DFT results

formula & space group & case & measured & method & remark & result \\
\hline
NiSi & Pmmn & -1.5% uniaxial strain along [100] & NiSi (Pnma): highest zone-centre phonon = 398 cm⁻¹ (film, Raman scattering at room temperature) & r2SCAN & without LO-TO splitting & highest phonon wavenumber at q = 0 (without LO–TO splitting) 419 cm^-1 \\
L12 Fe3Pd & Pm-3m & - & - & BLYP & - & net magnetic moment μ 2.17 μ_B/atom \\
Cd6ZnS7 (cadmium zinc sulfide) & I-4m2, No. 119 & - & - & PET-OMat-S+D3(BJ) (machine-learned potential) & - & average volume per atom 24.3 Å³ per atom \\
ordered NbS1.5Se0.5 & - & 2D form & - & r2SCAN & - & mean NN distance 2.480 angstrom; thickness excluding van der Waals radii 3.467 angstrom; a 3.383 angstrom; lattice constant b 11.70 angstrom; Nb-site bond length averaged over the 6 nearest neighbours 2.511 angstrom \\